First-principles data

ordered Ta0.5Nb0.5W5 (P-1, no. 2) was studied in r²SCAN+SOC, where its mean density of states in a window of roughly ±0.4 eV centred on EF equals 0.350 states/eV per atom.
Within HSE06+D3(BJ), POFCl2 (P21/c, no. 14) (remark: without LO-TO splitting) is found to have an ω_max(Γ) of 1350 cm⁻¹.
ScGe2GaSe5 (P3m1, no. 156) was studied in TASK, where its mean density of states in a window of roughly ±0.2 eV centred on EF equals 0.293 states/eV per atom.
ordered In0.25Al0.75As0.5Sb0.5 (R3m, no. 160) (biaxially strained by -1.5% in the (0001) plane) was studied in DD-r²SCANH, where its theoretical Eg equals 1.32 eV.
Within PBEsol, ordered In0.5Al0.25Ga0.25P0.75As0.25 (Cm, no. 8) (biaxially strained by +0.5% in the (010) plane) is found to have a softest optical mode frequency at q = 0 (negative if unstable) of 61.44 cm⁻¹.
MoVSi (P4/nmm) was studied in PBEsol (remark: doubtful: the cell is unstable against strain in DFT), where its C11 equals 236.6 GPa, its C12 equals 292.0 GPa, its C13 equals 137.7 GPa, its C33 equals 414.4 GPa and its C44 equals 81.26 GPa.
Within rVV10, ordered Hf0.6Zr0.4S0.2Se1.8 (P3m1, no. 156) is found to have a C13 of 11.54 GPa, a C33 of 43.59 GPa, a C44 of 11.10 GPa and a Poisson's ratio from the Hill-averaged bulk and shear moduli of 0.236.
NbN (I41md, no. 109) (biaxially strained by +2.4% in the (001) plane) was studied in PBEsol on HSE06 bands with spin–orbit coupling, where its μp at room temperature (isotropic average) equals 2748 cm²/Vs, its μp (∥ strained plane, avg., 300 K) equals 3318 cm²/Vs and its hole drift mobility perpendicular to the plane of strain (T = 300 K) equals 1609 cm²/Vs.
Pb2Fe2OS2F2 (I4/mmm, no. 139) (6 GPa) was studied in r²SCAN+rVV10, where its magnetic moment per atom equals 0.89 μB/atom.
Mg4PdCu (I422, no. 97) was studied in PBEsol (remark: without LO-TO splitting), where its ω_max(Γ) equals 270 cm⁻¹.
Within SCAN, Rh3Pt (I4/mmm, no. 139) is found to have an atomic volume of 13.8 Å³ per atom.
Within SevenNet-l3i5 (machine-learned potential), CsHF2 (R-3m, no. 166) (remark: without LO-TO splitting) is found to have an ω_max(Γ) of 1220 cm⁻¹.
Measurements on Nb2O5 (C2/m) find a volume of 14.64 Å³/atom (diffraction). R-Nb2O5 was studied in rVV10, where its atomic volume equals 14.4 Å³ per atom.
Within HSE06, Ba2AuP (R3m) is found to have a theoretical Eg of 1.22 eV.
Within PBEsol, CeFeCoP2 (I-4m2) is found to have an average nearest-neighbor distance of 2.347 Å.
Within optB88-vdW+U, ordered Mg0.2Zn0.8S0.6Se0.4 (R3m, no. 160) (uniaxial [1-100] strain of +3.6%) is found to have an atomic volume of 21.9 Å³ per atom.
Within LDA, argutite (GeO2) (sheared by +4.5% between the [001] and [110] axes) is found to have a strain energy per atom of 8.773 meV/atom and a shear stress of 6.792 GPa.
SrPt2Cu3 (P6/mmm, no. 191) was studied in SevenNet-l3i5 (machine-learned potential) (remark: without LO-TO splitting), where its ω_max(Γ) equals 228 cm⁻¹.
Experimentally, Au5Sn (R32) has a volume of 17.88 Å³/atom (diffraction). Within PET-OMAD-S (machine-learned potential), Au5Sn (C2/m) is found to have an atomic volume of 17.9 Å³ per atom.
Within HSE06, Co2Ga2Ge (P-3m1, no. 164) is found to have a compression modulus of 169 GPa.
Within LAK, Ga2PN (P4/mmm) (+1.2% biaxial strain in the (001) plane) is found to have an atomic volume of 13.9 Å³ per atom.
ordered In0.4Al0.6As0.2Sb0.8 (R3m, no. 160) was studied in PBEsol, where its formation enthalpy equals -0.11 eV/atom.
Within HSE06, MgScCu (I4mm, no. 107) is found to have a ΘD (elastic) of 389.4 K.
As measured, unstrained Mg2Si (antifluorite, Fm-3m) has a band gap of 0.77 eV (0 K). antifluorite Mg2Si (uniaxial [001] strain of +1.2%) was studied in WC (remark: doubtful: the gap is so narrow that the bands may be crossed or inverted), where its theoretical Eg equals 0.09 eV.